Calculated properties

Calculations on Pt₂AuAg (space group P2/m) (-1.5% biaxial strain in the (001) plane) with EAM (force field) yield a mean atomic volume of 15.4 A^3/atom.
Calculations on Ni (space group Fm-3m) with DFT-r2SCAN yield a mean atomic volume of 10.6 A^3/atom. Experiment gives it a volume of 10.94 Å³/atom (diffraction).
With DFT-PBEsol, we obtain for Sn₄Ge₄SeTe₇ (space group Cm) (-0.75% biaxial strain in the (100) plane) a mean atomic volume of 28.2 A^3/atom.
With SevenNet-0 (machine-learned potential), we obtain for ScCdInO₄ (space group R3m) (at 5 GPa) a mean atomic volume of 13.7 A^3/atom.
With PET-MAD-S 1.6 (machine-learned potential), we obtain for WMoO₆ (space group P4/nmm) (at 2.5 GPa) a mean atomic volume of 13.8 A^3/atom.
With DFT-PBEsol, we obtain for TiAlO3 (space group R3c) (+2% uniaxial strain along [1-100]) a mean atomic volume of 9.5 A^3/atom.
Calculations on CoPtNi (space group Imm2) (+2% biaxial strain in the (001) plane) with DFT-PBE yield a mean atomic volume of 13.0 A^3/atom.
Calculations on Sr₂TiSnO₆ (space group P4/m) with rigid-ion Morse (force field) (remark: doubtful) yield a mean atomic volume of 12.8 A^3/atom.
With GFN1-xTB (tight binding), we obtain for Si4C3Ge (space group Pmm2) a mean atomic volume of 14.6 A^3/atom.
Calculations on fluorite-type PtIn₂ with DFT-PBEsol yield a mean atomic volume of 21.8 A^3/atom. In the lab, PtIn2 (Fm-3m) shows a volume of 21.37 Å³/atom (diffraction).
Calculations on TaAs (space group I4₁md) with DFT-r2SCAN yield a mean atomic volume of 17.4 A^3/atom.
With PBE+D3(BJ), we obtain for Zr₂S₃Te (space group P3m1) (+1.5% biaxial strain in the (0001) plane) a mean atomic volume of 23.8 A^3/atom.